Within AM05, Ga substituting for Ge in PtGeO3 (space group Cc) (25% Ga) is found to have a calculated widest gap near the Fermi level of 0.443 eV and a calculated gap between filled and empty levels of 0.000 eV.
LiC (lithium carbide) (space group Immm, orthorhombic) ((100) biaxial strain, ε∥ = -1.5%) was studied in HSE06@PBE, where its calculated widest gap near the Fermi level equals 4.716 eV and its calculated gap between filled and empty levels equals 4.716 eV.
Within PBE0, Sr at the K position (Sr_K) in potassium lutetium sulfide (space group R-3m, rhombohedral) (14.3% Sr-doped) is found to have a calculated widest gap near the Fermi level of 2.835 eV, a calculated gap between filled and empty levels of 0.317 eV, a net spin moment of the cell of 1 μB and a largest spin moment on one atom of 0.061 μB. In the lab, KLuS2 (R-3m) shows an optical gap of 4.03 eV (at room temperature, by photoluminescence excitation, on Eu-doped single-crystalline platelets).
Within HSE, neutral antisite Se on the W sublattice (Se_W) (next to 6 S) in ordered WS1.5Se0.5 (space group P3m1, trigonal) (calculated in a cell of 24 atoms) (remark: doubtful) is found to have a calculated widest gap near the Fermi level of 0.649 eV.